Computed values

crystal & case & method & remark & highest phonon wavenumber at q = 0 (without LO–TO splitting) [1/cm] & measured \\
\hline
sphalerite ZnTe & ε$_{biax}$ = +0.8% in the (001) plane & DFT (r2SCAN) & without LO-TO splitting & 174 & unstrained ZnTe (zinc blende, F-43m): highest zone-centre phonon 177 cm⁻¹ (single crystal, 300 K, off-resonance Raman) \\